HSEsol predicts that Bi substituting for Ge (site 1 of 2) in SnGe3Se8 (P-4) (1 in 6) (remark: doubtful: a missing or small moment may come from starting with too little spin, or none) has a theoretical widest gap near the Fermi level of 0.367 eV, a theoretical gap between filled and empty levels of 0.000 eV, a net spin moment of the cell of 0.000 μB and a largest spin moment on one atom of 0.000 μB.
optB86b-vdW predicts that a neutral Se vacancy (next to 3 Mo) in WMoSe4 (P-6m2) (under -1.2% of biaxial strain in the (0001) plane, 24-atom cell) has a theoretical widest gap near the Fermi level of 0.295 eV and a theoretical gap between filled and empty levels of 0.295 eV. As measured, Mo0.5W0.5Se2 (monolayer, P63/mmc) has an optical gap of 1.57 eV (monolayer, 300 K, photoluminescence).
GGA-PBE gives a neutral As-on-P antisite defect (As_P) in CuPt-ordered Ga2PAs (28-atom supercell) a theoretical widest gap near the Fermi level of 0.703 eV and a theoretical gap between filled and empty levels of 0.703 eV. When undoped Ga2PAs (alloy, F-43m) is measured, the band gap is 2.0 eV (300 K).
HSE gives cubic tricobalt tetroxide a theoretical widest gap near the Fermi level of 3.157 eV, a theoretical gap between filled and empty levels of 3.157 eV and a largest spin moment on one atom of 2.427 μB. Experiment gives it an ordered moment of 3.02 μB (normal spinel, for Co).
LDA gives trigonal Al1 Ga1 N2 (P3m1, No. 156) a theoretical widest gap near the Fermi level of 3.043 eV and a theoretical gap between filled and empty levels of 3.043 eV.
mBJ gives lanarkite (Pb2SO5) a theoretical widest gap near the Fermi level of 4.517 eV and a theoretical gap between filled and empty levels of 4.517 eV.
PBE+D3(BJ) predicts that hexagonal tungsten sulfoselenide (P-6m2, No. 187) has a theoretical widest gap near the Fermi level of 0.582 eV and a theoretical gap between filled and empty levels of 0.582 eV. In experiments on WSeS (P3m1), the optical gap is 1.9 eV (film, 1 layer, 0 K, photoluminescence).
BLYP+D3(BJ) predicts that the neutral H interstitial (H_i) in 3C-silicon carbide (F-43m, No. 216) (54-atom supercell) has a theoretical widest gap near the Fermi level of 1.638 eV and a theoretical gap between filled and empty levels of 0.000 eV. In the lab, undoped SiC (β, sphalerite, F-43m) shows a band gap of 2.3 eV (298 K).
HSE06@PBE predicts that As incorporated on the N sublattice (As_N) (site 3 of 4) in trigonal Al1 Ga3 N4 (P3m1, No. 156) (site fraction 1/16) has a theoretical widest gap near the Fermi level of 1.677 eV and a theoretical gap between filled and empty levels of 1.677 eV. As measured, Al0.25Ga0.75N (alloy) has an optical gap of 4.2 eV (film, nanostructure, 10 K, approximate absorption edge, waveguide layer in GaN quantum dot heterostructure, photoluminescence excitation).
HSE06@PBE predicts that Si incorporated on the Ge sublattice (Si_Ge) in chalcopyrite ZGP (site fraction 1/8) has a theoretical widest gap near the Fermi level of 1.850 eV and a theoretical gap between filled and empty levels of 1.850 eV. When undoped ZnGeP2 (I-42d) is measured, the band gap is 2.05 eV (experimental pseudodirect gap quoted from Landolt-Börnstein).
PBE0@PBE gives triclinic Cd1 Te6 Zn5 (P1, No. 1) a theoretical widest gap near the Fermi level of 2.568 eV and a theoretical gap between filled and empty levels of 2.568 eV.
MS2 gives GaAl3N2P2 (Pm) a theoretical widest gap near the Fermi level of 1.008 eV and a theoretical gap between filled and empty levels of 1.008 eV.